1. WMoSe₂Te₂ in P6̄m2, (0001) plane strained biaxially by +2.4%: PW91 (remark: doubtful: the gap is so narrow that the bands may be inverted) hole effective mass (harmonic mean over directions) 0.595 m0
2. TaVS₈ in P422: PET-OMat-S (machine-learned potential) C44 40.62 GPa
3. HfS₃ in P2₁/m, (001) plane strained biaxially by +3%: PBE+D3(BJ) softest optical mode frequency at q = 0 (negative if unstable) 66.44 cm^-1
4. Sc₂YInO₆ in R3, (0001) plane strained biaxially by +0.5%: GLLB-SC conduction-band effective mass 0.56 m0
5. Fe₃Co₄Mn₅ in Pmmm: MACE-MPA-0 (machine-learned potential) mean atomic volume 11.0 Å³/atom
6. YGa2 in P6/mmm, +1.5% uniaxial strain along [0001]: PBEsol (remark: doubtful: two programs disagree under PBEsol) softest optical mode frequency at q = 0 (negative if unstable) 35.17 cm^-1
7. MnFeCo₃Ni₃ in P4̄m2: PBEsol lattice constant a 3.511 Å, cell length c 6.873 Å, ρ 9.088 g/cm³, average nearest-neighbor distance 2.443 Å, minimum first-shell distance around Ni 2.452 Å, d_max from Ni to its first coordination shell 2.483 Å
8. GeSi₄C₄Sn in R3m, (0001) plane strained biaxially by +1.6%: revPBE+D3(BJ) mean atomic volume 13.1 Å³/atom
9. Cu₂SbBr in P3m1, external pressure of 1 GPa: PBE+D3(BJ) density of electronic states g(E) within roughly 0.4 eV on either side of the Fermi level 0.399 states/eV per atom
10. Mn₃GaN in Pm3̄m, ISPIN = 1: PBE mean atomic volume 10.6 Å³/atom; vs expt.: Mn3GaN (Pm-3m): volume = 11.85 Å³/atom (diffraction)
11. Pd₆GeBi in R3̄m, +3% equibiaxial strain in (0001), other strain components zero: r2SCAN density of electronic states g(E) within roughly 0.2 eV on either side of the Fermi level 0.560 states/eV per atom, strain energy per atom 26.16 meV per atom, mean in-plane stress (negative in compression) 8.055 GPa
12. ordered Sn₀.₂₅Ge₀.₇₅Te in Cm, (001) plane strained biaxially by -0.5%: PET-OMat-S (machine-learned potential) mean atomic volume 29.5 Å³/atom
13. ordered Zr₀.₅Hf₀.₅N in P4/mmm, fixed ZrTiN₂ cell: PBEsol Debye temperature Θ_D from the average sound velocity 627.6 K
14. InGaSe₃ in R32, fixed InGaS₃ cell: PBEsol C44 15.15 GPa, ν (Hill average) 0.430, longitudinal acoustic velocity (polycrystalline average) 4.804 km/s, transverse acoustic velocity v_T in polycrystalline form 1.687 km/s, Debye temperature Θ_D from the average sound velocity 210.6 K
15. MnFe in P4/mmm, uniaxial strain ∥ [001]: +0.8%: MEAM (force field) (remark: without LO-TO splitting) ω_max(Γ) 209 cm^-1
16. AgTaS3 in R3c: PET-OMAD-S+D3(BJ) (machine-learned potential) ΔE_f -0.64 eV per atom
17. In₆AlN₂As₅ in Cm: TPSS (remark: doubtful: it includes the strain energy of another functional's geometry) ΔE_f -0.06 eV per atom
18. ordered AlSe₀.₇₅S₀.₂₅ in P3m1, uniaxial strain ∥ [112̄0]: -0.5%: PBE+D3(BJ) computed band gap 1.14 eV
19. ordered Mg₀.₄Zn₀.₆O in Imm2, (001) plane strained biaxially by -2.25%: LDA strain energy per atom 3.366 meV per atom, mean in-plane stress (negative in compression) -2.171 GPa
20. Ba₂LaTaO₆ in R3̄, +4.5% equibiaxial strain in (0001), other strain components zero: PET-OMAD-S (machine-learned potential) (remark: without LO-TO splitting) ω_max(Γ) 674 cm^-1
21. IrTe2 in Pa-3, +3% uniaxial strain along [111]: PET-MAD-S 1.6 (machine-learned potential) strain energy per atom 7.922 meV per atom, uniaxial stress σ (positive in tension) 3.653 GPa
22. LiSbSe2 in P3m1: PBE (remark: doubtful) conduction-band effective mass 0.10 m0
23. ordered In₀.₇₅Ga₀.₂₅Se in I4̄2m: CHGNet 0.3.0 (machine-learned potential) mean atomic volume 28.0 Å³/atom
24. SnSi₅ in P3m1: HSE06 computed minimum direct band gap 1.007 eV
25. Sr₂ZrTiO₆ in P4mm: CHGNet 0.3.0 (machine-learned potential) relative energy E_rel (reference: I4/m structure) 28.20 meV per atom
26. ordered Cs₀.₅Rb₁.₅Se₃ in Cm, (001) plane strained biaxially by -3%: LDA hole effective mass (harmonic mean over directions) 1.181 m0
27. ordered Si₀.₅Ge₀.₅ in Cc: PBEsol lattice constant a 11.74 Å, unit-cell parameter b 6.775 Å, cell length c 6.461 Å, ρ 3.907 g/cm³, average nearest-neighbor distance 2.374 Å, lattice parameter β (conventional cell) 90.03 degrees
28. ordered Sn₀.₂₅Si₀.₇₅C in P4̄3m, uniaxial strain ∥ [111]: -1.6%: r2SCAN hole effective mass (harmonic mean over directions) 0.609 m0, strain energy per atom 4.301 meV per atom, uniaxial stress σ (positive in tension) -7.469 GPa
29. CdZrTa₂O₈ in Cm: PBEsol (remark: doubtful: it includes the strain energy of another functional's geometry) ΔE_f -2.69 eV per atom
30. LaCu₂ in P6/mmm: LDA density of electronic states g(E) within roughly 0.2 eV on either side of the Fermi level 0.590 states/eV per atom, ⟨v_F⟩ 5.549 10⁵ m/s
31. ordered Hf₀.₅Zr₀.₅As₂ in Pmn2₁, (100) plane strained biaxially by -1.5%: MACE-MPA-0 (machine-learned potential) strain energy per atom 5.680 meV per atom, mean in-plane stress (negative in compression) -3.281 GPa
32. InGa₂PAs₂ in Imm2, (001) plane strained biaxially by -1%: PBEsol lattice constant a 3.996 Å, unit-cell parameter b 4.013 Å, cell length c 17.42 Å, ρ 5.172 g/cm³, average nearest-neighbor distance 2.439 Å, minimum first-shell distance around Ga 2.385 Å